Simulation summary

ZrHfS₄ in C2/m, No. 12, two-dimensional crystal, 2L by PBE+D3(BJ) -> IP 6.35 eV
AlGa₂As₂Sb in P3m1, No. 156, (112̄0)-oriented surface, 10.3 Å thick film by DFT (LDA) -> IP 5.08 eV
Al₂Ga₂InSb₅ in R3m, No. 160, (112̄0)-oriented surface, 8.9 Å thick film by DFT-r2SCAN -> IP 4.92 eV
MoWO₄ in Cm, No. 8, two-dimensional crystal, 1-layer slab by DFT-PBE -> IP 6.56 eV
WSeTe in P6₃mc, No. 186, two-dimensional crystal, 2L by r2SCAN+rVV10 (remark: doubtful) -> IP 4.11 eV
GeSi₂C₂Sn in P3m1, No. 156, (112̄0)-oriented surface, 5.2 Å thick film by DFT (LDA) -> IP 4.71 eV
SnS₂ in Fd3̄m, No. 227, (001)-oriented surface, 5.3 Å thick film by HSE06@PBE -> IP 6.63 eV [expt.: SnS2 (2H polytype, hexagonal layered, P-3m1): ionisation energy = 6.44 eV (single crystal, (001) face, 300 K, XPS valence band and secondary electron cut-off)]
In₂PAs in P3m1, No. 156, (112̄0)-oriented surface, 6.4 Å thick film by DFT-PBE -> IP 5.32 eV
KCl, (110)-oriented film, slab thickness of about 9 Å by DFT-PBEsol -> IP 5.86 eV
AlGa₂PAs₂ in I4̄m2, No. 119, (100)-oriented surface, 5.9 Å thick film by DFT-PBEsol -> IP 5.22 eV
Mg3Zn2O5 in C2/m, (100) surface, 8.7 Å film by DFT-PBE -> IP 4.16 eV
AlLiS₂ in P3m1, No. 156, (112̄0)-oriented surface, 11.3 Å thick film by HSE06@PBE -> IP 6.78 eV
ilmenite-type NiMnO₃ in R3̄, No. 148, (0001)-oriented surface, 18.2 Å thick film by DFT-PBE (remark: not the ground state; doubtful) -> IP 5.00 eV
H-LaBO₃ in P2₁/m, No. 11, (010)-oriented surface, 7.7 Å thick film by DFT-PBE -> IP 6.25 eV
GaAuO₃ in Cc, No. 9, (010)-oriented surface, 12.5 Å thick film by DFT-PBEsol -> IP 6.33 eV
GaAl2P2As in Imm2, (010) surface, 11.8 Å film by HSE06@PBE -> IP 5.74 eV